Computed values

HSE12s run on Cs1 O1 (1 1 0) surface in Cmce, t_film = 8.0 Å finished: electron affinity = 0.77 eV
rVV10 run on Ge1 Se1 in R3̄m, isolated sheet, 2-layer stack finished: electron affinity = 4.48 eV [measured: Ge1 Se1 (Pnma): electron affinity = 4.27 eV (ionisation energy less the band gap)]
r2SCAN+SOC run on Al1 Ga3 P1 Sb3 (112̄0) surface in P3m1, t_film = 10.5 Å finished: electron affinity = 3.90 eV
HISS run on La2FePdO6 in R-3, (11-20) surface, 5.6 Å film (remark: not the ground state) finished: electron affinity = 4.99 eV
PBEsol run on double perovskite Ca₂FeReO₆ (0 1 0) surface, t_film = 11.1 Å (remark: doubtful) finished: electron affinity = 4.15 eV
r2SCAN+D3(BJ)-ATM run on In7GaSe8, sheet (remark: doubtful) finished: electron affinity = 4.22 eV
HISS run on As1 Be1 Li1 (112̄0) surface in P6₃mc, t_film = 5.8 Å finished: electron affinity = 3.66 eV
TASK run on Cd4ZnS5, (010) film, about 10 Å thick ({110} on the underlying cubic axes), with Se for the outermost S finished: electron affinity = 3.17 eV
HISS+SOC run on K2 Pd1 S2 (0 1 0) surface in Cmc2₁, t_film = 22.9 Å finished: electron affinity = 2.30 eV
optB88-vdW run on BaSiF6 in Fm-3m, (001) surface, 12.8 Å film finished: electron affinity = 2.08 eV
HSE06 run on As1 Fr1 Li2 (0 1 0) surface in Pmmn, t_film = 14.1 Å finished: electron affinity = 1.85 eV
PBEsol run on LiCaBi in Pnma, (100) surface, 3.8 Å film finished: electron affinity = 2.04 eV